Computed values

We ran hybrid DFT (HSE06) on monoclinic BaLaAu2Sn2 [C2/m] and found that its volume is 28.7 Å³ per atom. We ran optPBE-vdW on monoclinic scandium niobate (ScNbO4) [C2/c] and found that its calculated band gap is 3.28 eV. Experiment gives ScNbO4 (monoclinic wolframite-type, P2/c) a band gap of 4.8 eV (powder, UV-vis diffuse reflectance). We ran DFT (r2SCAN) on MgZn3S3Se [Amm2] and found that its volume is 21.1 Å³ per atom. We ran DFT (PBEsol) on cubic NaAg3ZrSe4 [P-43m] (remark: doubtful: two programs disagree under PBEsol) and found that its Poisson's ratio (Hill average) is 0.365, its transverse speed of sound in a polycrystal is 1.440 km/s and its elastic Debye temperature is 161.3 K.